With PET-OMat-S (machine-learned potential), we obtain for Hf$_{2}$Si$_{2}$PI (P4mm) an average volume per atom of 19 Å3/atom.
With SevenNet-0 (machine-learned potential), we obtain for Al$_{6}$P$_{3}$As$_{2}$Sb (C2) an average volume per atom of 23 Å3/atom.
Calculations on Ta$_{2}$Nb$_{2}$BC (P$\bar{3}$m1) with PET-OMAD-S (machine-learned potential) yield an average volume per atom of 14 Å3/atom.
With MACE-MPA-0 (machine-learned potential), we obtain for InP3O9 (Cc) an average volume per atom of 14 Å3/atom. Experimentally, it has a volume of 13.12 Å³/atom (diffraction).